First-principles data

PBEsol gives BaPbAlTaO<sub>6</sub> (F-43m) a K<sub>0</sub> of 182 GPa.

PBEsol predicts that Cd2AsP3 (C2) has a K<sub>0</sub> of 51 GPa.

MACE-MPA-0+D3(BJ) (machine-learned potential) predicts that Ga5AlSb4As2 (C2) has a K<sub>0</sub> of 57 GPa.

r²SCAN+D3(BJ)-ATM predicts that MgSiN2 (P3m1) has a K<sub>0</sub> of 168 GPa. As measured, MgSiN2 (Pna21) has a bulk modulus of 184 GPa (powder).